DFT results

When rock salt ScC (space group Fm-3m) is calculated with DFT-PBE, the a-axis lattice constant is 4.682 angstrom, the mass per unit volume is 3.686 g cm⁻³, the average nearest-neighbor distance is 2.341 angstrom and the mean nearest-neighbour (NN) distance of carbon for a coordination number of 6 is 2.341 angstrom. As measured, ScC (Fm-3m) has a density of 3.59 g/cm³.
When MoVN2 (space group P-3m1) is calculated with DFT-PBE, the a-axis lattice constant is 2.812 angstrom, the lattice constant c is 5.490 angstrom, the mass per unit volume is 7.725 g cm⁻³, the average nearest-neighbor distance is 2.101 angstrom and the separation of the closest pair of atoms is 2.075 angstrom.
When Cd replacing Au in P-AuBr (1 in 16) is calculated with PBE+D3(BJ), the a-axis lattice constant is 4.192 angstrom, the lattice constant c is 12.59 angstrom, the mean distance between the dopant and its 2 nearest neighbours is 2.885 angstrom and the atomic volume change ΔΩ/Ω_0 is 1.236 %.
When ζ′-SnAu5 is calculated with DFT-PBE, the a-axis lattice constant is 5.163 angstrom and the lattice constant c is 14.74 angstrom. In the lab, it shows a = 5.092, c = 14.333 Å (diffraction).
When Hf replacing Lu (next to 6 Sb) in Lu4Sb3P (space group Pm-3m) (1 in 16) is calculated with DFT-PBEsol, the a-axis lattice constant is 5.857 angstrom, the mean distance between the dopant and its 6 nearest neighbours is 2.883 angstrom and the atomic volume change ΔΩ/Ω_0 is -1.025 %.
When Pb replacing In (site 5 of 5) in In5As3Sb2 (space group R3m) (6.67% Pb) is calculated with DFT-PBEsol, the a-axis lattice constant is 4.465 angstrom, the lattice constant c is 54.22 angstrom, the mean distance between the dopant and its 4 nearest neighbours is 2.798 angstrom and the atomic volume change ΔΩ/Ω_0 is 1.342 %.
We ran DFT-PBE on C substituting for N (site 3 of 5) in GaAl2B2N5 (space group R3m) (20% C) and found that its a-axis lattice constant is 2.937 angstrom, its lattice constant c is 37.04 angstrom, its d_avg (doped site to nearest atom) is 1.577 angstrom and its atomic volume change ΔΩ/Ω_0 is 2.467 %.
When Ge3Si3N8 (space group Imm2) is calculated with DFT-PBE, the a-axis lattice constant is 5.692 angstrom, the unit-cell edge length b is 5.716 angstrom and the lattice constant c is 8.068 angstrom.
We ran DFT-PBE on Na6CdCl8 (space group Fm-3m) and found that its a-axis lattice constant is 11.37 angstrom, its mass per unit volume is 2.412 g cm⁻³, its average nearest-neighbor distance is 2.761 angstrom and its mean nearest-neighbour (NN) distance of sodium for a coordination number of 6 is 2.846 angstrom.
We ran PBE+D3(BJ) on BiSb3Se3Te3 (space group Cm) and found that its a-axis lattice constant is 7.232 angstrom, its unit-cell edge length b is 4.178 angstrom and its lattice constant c is 19.57 angstrom.
We ran DFT-PBE on MgZn2S2Se (space group P3m1) and found that its a-axis lattice constant is 3.977 angstrom and its lattice constant c is 9.759 angstrom.
We ran rev-vdW-DF2 on P replacing Te (site 3 of 3) in Mo2SeTe3 (space group P3m1) (1 in 12) and found that its a-axis lattice constant is 3.469 angstrom, its lattice constant c is 13.50 angstrom, its mean distance between the dopant and its 3 nearest neighbours is 2.398 angstrom and its atomic volume change ΔΩ/Ω_0 is -2.533 %.
When Sc substituting for Zr in ZrOs2 (space group P63/mmc) (1 in 12) is calculated with DFT-r2SCAN, the a-axis lattice constant is 5.197 angstrom, the lattice constant c is 8.577 angstrom, the mean distance between the dopant and its 16 nearest neighbours is 3.083 angstrom and the atomic volume change ΔΩ/Ω_0 is -0.099 %.
We ran DFT-PBEsol on Si substituting for Ge in hexagonal-diamond Ge (space group P63/mmc) (1 in 36) and found that its a-axis lattice constant is 4.002 angstrom, its lattice constant c is 6.602 angstrom, its mean distance between the dopant and its 4 nearest neighbours is 2.420 angstrom and its atomic volume change ΔΩ/Ω_0 is -0.391 %.
When Cu replacing Zn in ZnMg2S3 (space group Immm) (1 in 5) is calculated with DFT-PBE, the a-axis lattice constant is 3.655 angstrom, the unit-cell edge length b is 5.234 angstrom, the lattice constant c is 10.98 angstrom, the mean distance between the dopant and its 6 nearest neighbours is 2.571 angstrom and the atomic volume change ΔΩ/Ω_0 is 0.315 %.
When Lu replacing Ca in PdCaF6 (space group R-3) (1 in 4) is calculated with DFT-PBEsol, the a-axis lattice constant is 5.254 angstrom, the lattice constant c is 14.53 angstrom, the mean distance between the dopant and its 6 nearest neighbours is 2.136 angstrom and the atomic volume change ΔΩ/Ω_0 is 1.085 %.
We ran DFT-PBEsol on Zn replacing Al in AlN (12.5% Zn) and found that its a-axis lattice constant is 3.135 angstrom, its lattice constant c is 5.033 angstrom, its mean distance between the dopant and its 4 nearest neighbours is 1.991 angstrom and its atomic volume change ΔΩ/Ω_0 is 1.637 %.
We ran DFT-PBEsol on Pb replacing Hf in Zr3HfCN3 (space group Amm2) (1 in 4) and found that its a-axis lattice constant is 3.259 angstrom, its unit-cell edge length b is 6.522 angstrom, its lattice constant c is 9.225 angstrom, its mean distance between the dopant and its 6 nearest neighbours is 2.460 angstrom and its atomic volume change ΔΩ/Ω_0 is 2.689 %.
We ran DFT-PBEsol on ZrPtSi2 (space group Pmn21) and found that its a-axis lattice constant is 4.064 angstrom, its unit-cell edge length b is 5.749 angstrom and its lattice constant c is 5.294 angstrom.
When O replacing N (site 2 of 3) in Sc4YN5 (space group R-3m) (1 in 15) is calculated with DFT-PBE, the a-axis lattice constant is 3.243 angstrom, the lattice constant c is 39.77 angstrom, the mean distance between the dopant and its 6 nearest neighbours is 2.326 angstrom and the atomic volume change ΔΩ/Ω_0 is -0.294 %.
We ran DFT-r2SCAN on Nb substituting for Ti in TiTaRu2 (space group P4/mmm) (1 in 8) and found that its a-axis lattice constant is 3.099 angstrom, its lattice constant c is 6.319 angstrom, its mean distance between the dopant and its 8 nearest neighbours is 2.690 angstrom and its atomic volume change ΔΩ/Ω_0 is 0.575 %.
We ran DFT-r2SCAN on Hg3Cd2Se2Te3 (space group Cm) and found that its a-axis lattice constant is 15.03 angstrom, its unit-cell edge length b is 4.539 angstrom, its lattice constant c is 11.08 angstrom, its mass per unit volume is 6.921 g cm⁻³, its average nearest-neighbor distance is 2.722 angstrom and its lattice parameter β (conventional cell) is 119.8 deg.
We ran DFT-PBEsol on B20 OsSi and found that its a-axis lattice constant is 4.749 angstrom, its mass per unit volume is 13.54 g cm⁻³, its average nearest-neighbor distance is 2.380 angstrom and its separation of the closest pair of atoms is 2.380 angstrom. As measured, OsSi (P213) has a = 4.731 Å (powder diffraction) and a density of 13.71 g/cm³ (FeSi type).
We ran DFT-PBE on Sb replacing Ge (site 3 of 3) in Ge3Si5 (space group R3m) (1 in 12) and found that its a-axis lattice constant is 3.965 angstrom, its lattice constant c is 38.68 angstrom, its mean distance between the dopant and its 4 nearest neighbours is 2.607 angstrom and its atomic volume change ΔΩ/Ω_0 is 1.225 %.